First-principles data

[r2SCAN meta-GGA] Cs2Tc(PO4)2 (space group P-3, no. 147): net magnetization = 0.00 Bohr magnetons per atom
[r2SCAN meta-GGA] Cu2HfZrSe4 (space group Fmm2, no. 42): maximum magnetic moment on an individual atom = 0.60 μB, saturation magnetisation μ_0M_s = 0.12 T, magnitude of the spin polarisation P at the Fermi energy = 93 %, energetic preference for ferromagnetism over the lowest-lying alternative ordering = 16 meV per magnetic atom
[r2SCAN meta-GGA] K2MgFeH6 (space group P-3m1, no. 164), no spin: E_form = -0.30 eV per atom
[r2SCAN linear response, mean field] chalcopyrite-type CuFeSe2: Néel temperature in the mean-field approximation (linear response) = 981 K
[r2SCAN+rVV10] NaMg2PBr2 (space group P-3m1, no. 164): density = 2.89 g cm⁻³, energy relative to competing phases = 37 meV per atom, E_coh = 3.21 eV per atom
[r2SCAN meta-GGA] MgZrAs2 (space group R-3m): net magnetization = 0.00 Bohr magnetons per atom
[GGA-PBE] CsUO3Cl (space group P2_1/m, no. 11): E_form = -2.71 eV per atom
[r2SCAN meta-GGA] NbCoAl (space group Cmcm, no. 63): E_form = -0.37 eV per atom
[r2SCAN meta-GGA] K2LiTlCl6 (space group Fm-3m): volume = 26.6 A^3/atom
[r2SCAN meta-GGA] LaWN3 (space group C2/m, no. 12), no spin: calculated minimum vertical gap between the valence and conduction bands = 2.42 eV [measured: LaWN3 (R3c): smallest direct gap 2.2 eV (powder)]
[r2SCAN meta-GGA] Mn5FeO8 (space group I-4m2, no. 119): net magnetization = 0.50 Bohr magnetons per atom
[r2SCAN+U] Pb2TiReO6 (space group Pmm2, no. 25): volume = 12.6 A^3/atom
[r2SCAN meta-GGA] LaRhBi (space group Pnma, no. 62): B0 = 89 GPa
[r2SCAN meta-GGA] TmWIr6 (space group P4/mmm, no. 123): E_form = -0.53 eV per atom
[r2SCAN meta-GGA] HfZr5Ir3 (space group Fmmm, no. 69): volume = 20.3 A^3/atom
[r2SCAN+U] NaCuMn2O6 (space group R3): calculated minimum vertical gap between the valence and conduction bands = 1.93 eV
[r2SCAN meta-GGA] CsCo2F6 (space group Fd-3m, no. 227): density = 4.43 g cm⁻³, E_coh = 4.20 eV per atom, density of states at the Fermi level = 0.54 per eV per atom
[r2SCAN meta-GGA] IrSi3 (space group P6_3mc, no. 186): volume = 15.0 A^3/atom [measured: volume 13.57 Å³/atom (diffraction)]
[r2SCAN+rVV10] B3PS6 (space group R3): E_form = -0.36 eV per atom
[GGA-PBE] Cs9GdTe6 (space group Cm, no. 8): density = 3.49 g cm⁻³, energy relative to competing phases = 40 meV per atom, E_coh = 2.63 eV per atom
[r2SCAN+rVV10] Rb2Tl8S5 (space group P1, no. 1): modulus of rigidity = 11 GPa, elastic modulus = 28 GPa
[r2SCAN meta-GGA] BaPbCu4O4 (space group P2/c): volume = 16.1 A^3/atom
[GGA-PBE] SbTeI (space group C2/m, no. 12): E_form = -0.24 eV per atom [measured: formation enthalpy -55.9 kJ/mol (at 298 K, by electromotive force measurements)]
[r2SCAN+U] K2FeAuF6 (space group Fm-3m, no. 225): net magnetization = 0.00 Bohr magnetons per atom
[HSE06 hybrid DFT] Rb2Au2P2Se6 (space group C2/m): calculated Eg = 1.76 eV [measured: band gap 1.95 eV (powder, 295 K, diffuse reflectance absorption edge)]
[r2SCAN+U] Mn2VWO6 (space group P1, no. 1): density = 6.46 g cm⁻³, energy relative to competing phases = 55 meV per atom
[r2SCAN+U] CrOsF8 (space group C2/m, no. 12): calculated minimum vertical gap between the valence and conduction bands = 0.48 eV
[r2SCAN+rVV10] WO3 (space group P2_1/c, no. 14): modulus of rigidity = 56 GPa, elastic modulus = 124 GPa
[G₀W₀@r2SCAN] Sc3SBr7 (space group P3m1, no. 156): calculated difference between the direct and fundamental G0W0 band gaps without excitonic effects = 0.02 eV
[r2SCAN meta-GGA] ZrFe2Si2 (space group Pbcm, no. 57): net magnetization = 0.00 Bohr magnetons per atom
[HSE06 hybrid DFT] YCuS2 (space group P2_12_12_1, no. 19): calculated minimum vertical gap between the valence and conduction bands = 2.09 eV
[r2SCAN+U] BeMoO4 (space group P3_121, no. 152): B0 = 16 GPa